Simulation summary

RbTlCl (space group Cmcm, orthorhombic) / r2SCAN+rVV10 / energy width ΔE of the transparent range above the lowest plasmon resonance: 0.13 eV / width of the energy window where the principal components of Re ε differ in sign: 2.81 eV / chroma C*: 5 / CIE L*: 76 / a* value: -4 / CIE 1976 colour parameter b*: 3
SrCaIBr<sub>3</sub> (space group Pc, monoclinic) / r2SCAN+rVV10 / heat of formation: -2.23 eV per atom
RaPdF<sub>6</sub> (space group R-3, rhombohedral) / r²SCAN / density: 6.24 g/cc / decomposition energy (negative if stable): -221 meV atom⁻¹ / cohesive energy: 3.95 eV per atom
HfSiAs (space group P4/nmm) / r²SCAN / atomic volume: 17.7 Å³ per atom
HfTiTc (space group I4mm) / r²SCAN / heat of formation: -0.36 eV per atom
ScNb5Ga2Si2 (space group Amm2) / r²SCAN / net spin moment: 0.00 Bohr magnetons per atom
Li4CuCl3 (space group Pm-3m) / r2SCAN+rVV10 / m*<sub>DOS</sub>,e: 2.47 m0 / smallest principal value of the conduction-band effective mass tensor: 0.49 m0 / electron effective mass in the heaviest direction: 0.49 m0 / energy separation to the next conduction band at the CBM: 1.44 eV / m*<sub>DOS</sub>,h: 2.24 m0 / m<sub>h</sub>* along the lightest direction: 0.99 m0
Be2GeO4 (space group R-3) / r2SCAN, of the electrons alone, at long wavelengths / index of refraction: 1.727 / birefringence δ: 0.018 [expt.: refractive index = 1.72 (powder, at 589 nm, in the basal plane, grain immersion in white light)]
EuPt<sub>4</sub>B (space group P6/mmm, hexagonal) / r²SCAN / net spin moment: 1.11 Bohr magnetons per atom
Zr4BN3 (space group Pm-3m) / phonons alone in r2SCAN, at 300 K / electron MFP at 300 K from r²SCAN: 6.5 nm
vacancy-ordered double perovskite cesium platinum iodide, temperature: 300 / r2SCAN+rVV10 / four-phonon contribution to the total scattering rate of heat-carrying phonons at 300 K (BTE, r2SCAN): 17 % / thermal-conductivity-weighted median phonon mean free path at 300 K from r2SCAN BTE calculations: 9.2 nm
LiNbWO<sub>4</sub> (space group Pmm2, orthorhombic) / r2SCAN+U / heat of formation: -2.35 eV per atom
CaPt3Si2 (space group P6/mmm) / GGA-PBE / heat of formation: -0.84 eV per atom
Si<sub>3</sub>P<sub>2</sub> (space group P3m1, trigonal) / r²SCAN / net spin moment: 0.00 Bohr magnetons per atom
CaYSn<sub>6</sub> (space group Fm-3m, cubic) / r²SCAN / net spin moment: 0.00 Bohr magnetons per atom
NaLi<sub>2</sub>BrCl<sub>2</sub> (space group Cmc2<sub>1</sub>, orthorhombic) / r²SCAN / high-frequency relative permittivity: 2.39 / lowest zone-centre optical mode frequency: 59 cm⁻¹ / top of the phonon spectrum at Γ with the LO–TO correction applied: 419 cm⁻¹ / mean wavenumber of the polar vibrational modes: 154 cm⁻¹